Simulation summary

Crystal  Symmetry  System  expt.  Functional  Remark  Result
tin(IV) sulfide (SnS2)  -  freestanding sheet, +1.5% in-plane biaxial strain  -  HSE06@PBE  -  ionization energy 7.42 eV
MAX-phase Mo2GaC  -  +1.5% (0001) biaxial strain  -  WC  -  density of states within about 0.2 eV of the Fermi level 0.578 states/eV per atom
monoclinic ordered Sn0.2Si0.8  Cm, #8  -  -  SevenNet-0 (machine-learned potential)  -  volume 22.7 Å³/atom
monoclinic Y2GeSiO7  C2/m, #12  -  -  PET-OMAD-S (machine-learned potential)  -  volume 13.5 Å³/atom
ScMnNi2P2  Pmn21  +1% biaxial strain in the (001) plane  -  DFT (PBEsol)  -  lattice constant a 3.648 Å; lattice constant b 6.056 Å; lattice constant c 6.833 Å; density 6.142 g/cm³; mean distance to the nearest neighbour 2.341 Å; shortest distance from Sc to its first shell of neighbours 2.539 Å
LuCu5  F-43m  -1% biaxial strain in the (001) plane  -  DFT (PBE)  -  density of states within about 0.2 eV of the Fermi level 0.525 states/eV per atom
cubic IrInAs  F-43m, #216  -  -  r2SCAN meta-GGA  -  density of states within about 0.2 eV of the Fermi level 0.498 states/eV per atom; mean Fermi velocity 6.207 10⁵ m/s
trigonal Mg3S2Se  P3m1, #156  under 4 GPa  -  MACE-MPA-0 (machine-learned potential)  -  volume 23.0 Å³/atom
LaVO2S  P4/mmm  -  -  PET-OMat-S (machine-learned potential)  -  bulk modulus 125 GPa
tetragonal Y2Hf2O5Se2  I4/mmm, #139  under 4 GPa  -  DFT (PBEsol)  -  calculated smallest direct gap 1.890 eV
MgAgZnGe  F-43m  on the lattice of MgAgZnSn  -  DFT (PBEsol)  -  mean distance to the nearest neighbour 2.922 Å; mean distance from the Ge site to its 8 nearest neighbours 2.922 Å
orthorhombic ordered Mg0.75Hg0.25O  Cmmm, #65  -2.25% (100) biaxial strain  -  DFT (PBE)  -  volume 10.8 Å³/atom
monoclinic Ti3V3C2N4  C2/m, #12  -  -  GFN1-xTB (tight binding)  -  volume 8.6 Å³/atom
tetragonal SbNiO3  P4mm, #99  fixed SbMnO3 cell  -  rev-vdW-DF2  -  mean distance to the nearest neighbour 1.987 Å; mean distance from the Ni site to its 5 nearest neighbours 1.912 Å
rhombohedral BiSb3Te6  R3m, #160  -  -  PBE+D3(BJ)  -  volume 31.9 Å³/atom
VReSe4  -  freestanding sheet, fixed VReS4 cell  -  GLLB-SC  -  hole mass (harmonic mean over directions) 1.170 m_e
orthorhombic CsFe3F10  Pma2, #28  -  -  PBE+U  -  formation energy -2.70 eV/atom
RuPtO4  Cmmm  +1% uniaxial strain along [010]  -  SevenNet-l3i5 (machine-learned potential)  -  volume 11.2 Å³/atom
orthorhombic W3GeSi5  Fmm2, #42  -  -  DFT (PBE)  doubtful  density of states within about 0.2 eV of the Fermi level 0.108 states/eV per atom
monoclinic chromium diiodide (CrI2)  P2_1, #4  +1.5% (010) biaxial strain  -  PBE+D3(BJ)  doubtful: the gap is so narrow that the bands may be inverted  mean electron effective mass 0.97 m_e
tetragonal SrCu2B2O6  I4/mcm, #140  -  volume 12.25 Å³/atom (diffraction)  DFT (PBE)  not the ground state  volume 13.0 Å³/atom
zinc-blende gallium(III) phosphide  F-43m, #216  +1% [110] uniaxial strain  unstrained GaP (F-43m): highest zone-centre phonon 364.8 cm⁻¹ (far-infrared ellipsometry)  PBE+D3  without LO-TO splitting  highest zone-center phonon frequency 350 cm-1
tetragonal MnFePtNi  P4mm, #99  -  -  MACE-MPA-0 (machine-learned potential)  -  shear modulus (Hill average) 80.74 GPa; Young's modulus (Hill average) 210.4 GPa; elastic constant C11 274.1 GPa; elastic constant C12 75.17 GPa; elastic constant C13 165.7 GPa; elastic constant C33 277.6 GPa
rhombohedral silver cobalt oxide (AgCoO2)  R-3m, #166  +4.5% [0001]/[11-20] shear strain  -  DFT (PBE)  -  calculated band gap 0.35 eV